Calculated properties

Task: estimate the r2SCAN result for Ir$_3$Ga [P6$_3$/mmc].
Answer: formation energy from the elements -0.06 eV per atom

Q: What does r2SCAN give for Zr3WReOsSi3 [Pm]?
A: The formation energy from the elements is -0.78 eV per atom.

Task: estimate the r2SCANh result for Ag$_{15}$Ge$_2$P$_{15}$N$_{32}$ [P1].
Answer: formation energy from the elements -0.15 eV per atom

Task: estimate the r2SCAN result for Co$_8$Mn$_7$CrS$_{16}$ [P-4].
Answer: formation energy from the elements -0.78 eV per atom

Q: What does r2SCAN give for orthorhombic tungsten diphosphide?
A: The formation energy from the elements is -0.40 eV per atom.

Task: estimate the r2SCAN result for Ti3CN [P3112].
Answer: formation energy from the elements -1.28 eV per atom

Task: estimate the r2SCAN result for Y8ZrN11 [P4/mmm].
Answer: formation energy from the elements -1.71 eV per atom

Task: estimate the r2SCAN0 result for Cs$_{15}$Ca$_{16}$NiI$_{16}$Br$_{32}$ [Cm].
Answer: formation energy from the elements -2.15 eV per atom

Q: What does r2SCAN+rVV10 give for Y$_{12}$O$_{11}$(O$_2$)$_7$ [P1]?
A: The formation energy from the elements is -3.17 eV per atom.

Task: estimate the r2SCAN result for ZnCoS$_2$ [I-42d].
Answer: formation energy from the elements -0.73 eV per atom

As measured, Ni3TeO6 (R3) has a formation enthalpy of -1265 kJ/mol (powder, 298 K, transpiration vapour pressure).
Task: estimate the r2SCAN result for Ni3TeO6 [Ia-3].
Answer: formation energy from the elements -1.14 eV per atom

Experimentally, WTe2 (Pmn21) has a formation enthalpy of -38 kJ/mol (single crystal, 298.15 K, fluorine combustion calorimetry).
Task: estimate the r2SCAN+D4 result for WTe2 [P-62c].
Answer: formation energy from the elements -0.07 eV per atom